DFT (r2SCAN) gives Lu2(CN2)3 (C2/m) (remark: without LO-TO splitting) a highest-frequency Γ mode without LO–TO splitting of 2092 cm-1. As measured, Lu2(CN2)3 (R-3c) has a highest zone-centre phonon of 2080 cm⁻¹ (infrared). DFT (r2SCAN) gives ThRuSb (P-62m) a formation energy of -0.8 eV/atom. hybrid DFT (HSE06) gives AgZnAuI4 (I-4) a theoretical VBM–CBM gap of 2.6 eV. DFT (r2SCAN) predicts that Co3RhP8 (P1) has a high-frequency dielectric constant of 21.48, a lowest optic-mode frequency ω_opt,min of 155 cm-1, a highest optical phonon frequency for q → 0 including the nonanalytic term of 492 cm-1, a largest principal refractive index of 4.75 and a ⟨Z*⟩(Co) of -4.95 e.